compound & space group & case & method & remark & highest phonon wavenumber at q = 0 (without LO–TO splitting) [cm-1] & experimental value \\
\hline
orthorhombic LiSb$_3$O$_4$Cl$_2$ & Amm2 & biaxial ε$_∥$ = +2%, (100) plane & PBE0 & without LO-TO splitting & 587 & - \\
rhombohedral Cd$_3$Hg$_2$Se$_2$Te$_3$ & R3m & - & r2SCAN & without LO-TO splitting & 178 & - \\
TiO & P-62m & - & PET-MAD-S 1.6 (machine-learned potential) & without LO-TO splitting & 591 & - \\
β-Si$_3$N$_4$ & - & [0001], [11$\bar{2}$0] shear strain component = +3.38% & LDA & without LO-TO splitting & 1056 & unstrained Si3N4 (P63/m): highest zone-centre phonon 1047 cm⁻¹ (Raman) \\
alpha′-Ag$_3$In & - & [110], [001] shear strain component = +1.8% & PET-MAD-S 1.6 (machine-learned potential) & without LO-TO splitting & 146 & - \\
NaYIn2Cl6 & R3 & - & HSE06 & without LO-TO splitting & 268 & - \\
tetragonal Rb$_2$AuCl & P4/mmm & - & r2SCAN & without LO-TO splitting & 119 & - \\
tetragonal Sr$_2$K$_2$NiO$_2$Se$_2$ & I4/mmm & - & MACE-MPA-0 (machine-learned potential) & without LO-TO splitting & 361 & - \\